Calculated properties

r2SCAN meta-GGA gives Ba₃Sr₅Mg [Imm2, orthorhombic] ((010) plane strained biaxially by +1.5%) a volume of 54.6 Å³ per atom. DFT (PBEsol) predicts that Ag₇Cu₃ [C2/m, monoclinic] (under 12 GPa pressure) has a volume of 14.0 Å³ per atom. EAM (force field) predicts that Pt8Ni [I4/mmm] has a volume of 14.5 Å³ per atom. r2SCAN meta-GGA gives PtTi [R-3m, rhombohedral] a volume of 15.8 Å³ per atom. Experimentally, PtTi (Pm-3m) has a volume of 16.26 Å³/atom (diffraction). DFT-LDA gives CrMoO₆ [P4/mmm, tetragonal] (under 5 GPa pressure) a volume of 12.2 Å³ per atom. r2SCAN meta-GGA gives rock salt ZrS a volume of 17.8 Å³ per atom. Experiment gives ZrS (P4/nmm) a volume of 19.88 Å³/atom (diffraction). MEAM (force field) predicts that V3Ni [Pm-3n] (+1.2% biaxial strain in the (001) plane) has a volume of 13.3 Å³ per atom. rev-vdW-DF2 gives HP1-SiS₂ a volume of 22.6 Å³ per atom. In experiments on SiS2 (I-42d), the volume is 21.34 Å³/atom (diffraction). rigid-ion Morse (force field) predicts that A-Gd₂O₃ has a volume of 14.9 Å³ per atom. Measurements on Gd2O3 (Ia-3) find a volume of 15.70 Å³/atom (diffraction). r2SCAN meta-GGA gives LaCoIr [Imma, orthorhombic] (under 20 GPa pressure) a volume of 15.7 Å³ per atom. DFT (PBEsol) predicts that Ti₂CrCoPt₂Al₂ [Pmmm, orthorhombic] has a volume of 13.6 Å³ per atom. rev-vdW-DF2 predicts that γ-TiAl has a volume of 16.0 Å³ per atom. DFT (PBEsol) predicts that Ba8Sn3GeP8 [P1] has a volume of 30.0 Å³ per atom. DFT (PBEsol) gives Ag₂GeS₃ [Cmc2₁, orthorhombic] (-3.6% [010] uniaxial strain) a volume of 21.4 Å³ per atom. In experiments on unstrained Ag2GeS3 (Cmc21), the volume is 22.06 Å³/atom (diffraction). r2SCAN+D4 predicts that SeS [C2, monoclinic] has a volume of 27.7 Å³ per atom. SevenNet-l3i5 (machine-learned potential) gives Mg₄ZnS₅ [R3m, rhombohedral] (+0.75% [11-20] uniaxial strain) a volume of 22.6 Å³ per atom. r2SCAN meta-GGA predicts that Pd₂CuGa [P4/mmm, tetragonal] has a volume of 13.7 Å³ per atom. r2SCAN meta-GGA predicts that NbIr₂Co [Cmcm, orthorhombic] has a volume of 13.9 Å³ per atom. DFT (PBEsol) predicts that Ti2CoCu [I4/mmm] has a volume of 13.3 Å³ per atom. LDA+SOC gives WAl₅ [R32, rhombohedral] a volume of 14.8 Å³ per atom. PET-MAD-S 1.6 (machine-learned potential) predicts that Pd₃Si₄ [R-3m, rhombohedral] ((0001) plane strained biaxially by -1.2%) has a volume of 15.5 Å³ per atom. r2SCAN meta-GGA predicts that W₂Mo₂Ni [P1, triclinic] ((001) plane strained biaxially by +1.5%) has a volume of 15.1 Å³ per atom. AM05 predicts that HgS [R3m] has a volume of 26.0 Å³ per atom. In experiments on HgS (F-43m), the volume is 25.05 Å³/atom (diffraction). r2SCAN+D3(BJ) gives In₃Te₄ [R-3m, rhombohedral] (+3% [0001] uniaxial strain) a volume of 31.7 Å³ per atom. MEAM (force field) predicts that r-TiAl₂ has a volume of 16.5 Å³ per atom. As measured, TiAl2 (Cmmm) has a volume of 16.09 Å³/atom (diffraction). DFT (PBEsol) gives MnCoZn₂ [I4/mmm, tetragonal] (under 6 GPa pressure) a volume of 11.8 Å³ per atom. SevenNet-0 (machine-learned potential) predicts that FeNiAl2 [P4/mmm] has a volume of 11.9 Å³ per atom. TM gives InBi [P-6m2, hexagonal] (+2% [0001] uniaxial strain) (remark: doubtful: it relaxed to a cell whose proportions differ from the given one's by over 8%) a volume of 28.1 Å³ per atom. As measured, unstrained InBi (P4/nmm) has a volume of 29.88 Å³/atom (diffraction). vdW-DF2 predicts that antiperovskite Sr3SnO [Pm-3m] has a volume of 29.0 Å³ per atom. rVV10 gives C7H5BrSe2 [P21] a volume of 14.0 Å³ per atom. DFT (PBEsol) gives KMnVF₆ [P312, trigonal] a volume of 16.0 Å³ per atom. rev-vdW-DF2 predicts that PbSnSeTe [P63mc] has a volume of 38.0 Å³ per atom.